Simulation summary

1. orthorhombic Fe₅Mn₃ in Cmmm: PBE (remark: doubtful) average volume per atom 11 Å3/atom
2. TaNbN2 in Pmma: SevenNet-l3i5 (machine-learned potential) softest optical mode frequency at q = 0 (negative if unstable) 109.3 cm⁻¹
3. orthorhombic ordered Sn₀.₇₅Ge₀.₂₅O₂ in Cmmm, [001] axis strained uniaxially by -2%: rigid-ion Morse (force field) E_strain 5.453 meV per atom, stress along the uniaxial loading direction (positive for tension) -7.903 GPa
4. rhombohedral ZnSiN₂ in R3m: PBE orientationally averaged effective hole mass (harmonic average) 0.530 mₑ, Voigt–Reuss–Hill shear modulus 90.09 GPa, aggregate Young's modulus Y (VRH) 229.2 GPa, single-crystal elastic constant C11 313.6 GPa, single-crystal elastic constant C12 109.6 GPa
5. ordered InTe₀.₅Se₀.₅, atomically thin sheet, -1.5% in-plane biaxial strain: PBEsol (remark: doubtful) ionization potential (IP) 5.4 eV
6. B2 PdCu in Pm3̄m: PBE average band velocity magnitude at E_F 3.813 10⁵ m/s, direction-averaged Drude plasma frequency 5.680 eV, (ρλ)_avg over directions 9.785 10⁻¹⁶ Ω m²
7. monoclinic FeNi₂B₃ in C2/m, +0.75% shear, axes [100] and [010]: MACE-MPA-0 (machine-learned potential) E_strain 0.186 meV per atom, τ 1.007 GPa
8. CoGa3O6 in R3: PBE+U magnetic moment per atom 0.0 μB/atom
9. T′-La2CuO4 in I4/mmm: PBEsol unit cell dimension a 3.963 angstrom, c 12.51 angstrom, D_calc 6.852 g/cc, average nearest-neighbor distance ⟨d_NN⟩ 2.195 angstrom, minimum first-shell distance around La 2.355 angstrom, distance from La to its farthest first-shell neighbor 2.355 angstrom; vs observed: a = 3.814, c = 13.15 Å (tetragonal, tetragonal approximation of orthorhombic structure); La2CuO4 (Cmce): density = 7.03 g/cm³ (single crystal, annealed in N2)
10. orthorhombic GaIn₃As₃Sb in Pmm2: PBEsol bulk modulus B 54 GPa
11. GaAlP2 in P-4m2: GFN1-xTB (tight binding) average volume per atom 22 Å3/atom
12. cubic perovskite LaAlO₃: LDA (VWN) calculated energy gap 3.5 eV; vs observed: LaAlO3 (R-3c): band gap = 5.6 eV (single crystal, optical measurement)
13. rhombohedral CrFe₃O₆ in R3, constrained to the TiFe₃O₆ lattice: PBE average nearest-neighbor distance ⟨d_NN⟩ 1.955 angstrom, average distance from the Cr site to its 6 nearest neighbors 2.003 angstrom
14. rhombohedral YAl₃O₆ in R3: SCAN ΔH_f -3.5 eV/atom
15. triclinic Li₂NiW₂O₈ in P1̄, (010) biaxial strain, ε = +2%: PET-OMat-S (machine-learned potential) E_strain 5.735 meV per atom, average in-plane normal stress (+ tensile, − compressive) 4.129 GPa
16. hexagonal MoReTe₄ in P6̄m2: LDA magnetic moment per atom 0.0 μB/atom